First-principles data

## YAgOS in I-4m2, at 4 GPa
PET-MAD-S 1.6 (machine-learned potential) results
remark: without LO-TO splitting
top zone-centre optical mode: 423 cm^-1

## copper monoselenide in P4/nmm, +0.8% uniaxial strain along [110]
r2SCAN+rVV10 results
remark: without LO-TO splitting
top zone-centre optical mode: 238 cm^-1
lab value: unstrained CuSe (hexagonal CuSe, P63/mmc): highest zone-centre phonon 262 cm⁻¹ (powder, micro-Raman spectroscopy)